DFT results

Task: estimate the r2SCAN+rVV10 result for BiAsS3 (space group Pnma).
Answer: atomic volume 24.8 Å3/atom

Q: What does DFT-r2SCAN give for ScZrC$_2$ (space group R-3m)?
A: The atomic volume is 13.0 Å3/atom.

Task: estimate the r2SCAN+rVV10 result for Na$_3$SbSe$_3$ (space group P2$_1$3).
Answer: atomic volume 25.4 Å3/atom

Task: estimate the DFT-r2SCAN result for FeV$_2$Se$_4$ (space group C2/m).
Answer: atomic volume 19.3 Å3/atom

Task: estimate the DFT-r2SCAN result for PdHf$_{15}$N$_8$ (space group Imm2).
Answer: atomic volume 15.3 Å3/atom

Q: What does DFT-r2SCAN give for YIrGe (space group Pnma)?
A: The atomic volume is 18.7 Å3/atom.

Q: What does DFT-r2SCAN give for TiW$_{15}$Ru$_{48}$ (space group Fmm2)?
A: The atomic volume is 14.1 Å3/atom.

Task: estimate the DFT-HSE06 result for Ti$_2$Sn$_3$O$_{10}$ (space group Cmm2).
Answer: atomic volume 11.3 Å3/atom

Task: estimate the DFT-r2SCAN result for BaMg$_3$Pt$_2$ (space group C2/m).
Answer: atomic volume 22.7 Å3/atom

Q: What does DFT-r2SCAN give for Ca$_4$Ir$_8$P$_7$ (space group P2$_1$/m)?
A: The atomic volume is 16.8 Å3/atom.
In the lab, it shows a volume of 16.81 Å³/atom (diffraction).

Task: estimate the r2SCANh result for Ag$_7$CuCd$_4$Si$_4$S$_{16}$ (space group P1) (no spin).
Answer: atomic volume 21.8 Å3/atom

Q: What does r2SCAN+rVV10 give for CsSc(SeO$_3$)$_2$ (space group Pnma)?
A: The atomic volume is 16.7 Å3/atom.
In the lab, it shows a volume of 17.12 Å³/atom (298 K, diffraction).

Task: estimate the r2SCAN+rVV10 result for Sc$_5$SbSe$_4$ (space group Immm).
Answer: atomic volume 21.2 Å3/atom

Task: estimate the DFT-r2SCAN result for Li$_2$Cd$_2$O$_3$ (space group R-3m).
Answer: atomic volume 10.9 Å3/atom

Q: What does DFT-r2SCAN give for LiAg$_{16}$Cu$_7$P$_8$S$_{32}$ (space group I-4)?
A: The atomic volume is 20.0 Å3/atom.

Task: estimate the DFT-r2SCAN result for Pb2Cu4CdZnSe8 (space group P-42m).
Answer: atomic volume 24.7 Å3/atom